Simulation summary

r²SCAN+D3(BJ) run on orthorhombic PdSe2 in Pnnm finished: mean atomic volume = 20.4 Å³/atom; vs experiment: PdSe2 (Pbca): volume = 21.20 Å³/atom (diffraction)
HSE06 run on Nb3Ni2 in P63/mmc, +3.38% shear strain between [11-20] and [0001] finished: theoretical E_gap = 0.00 eV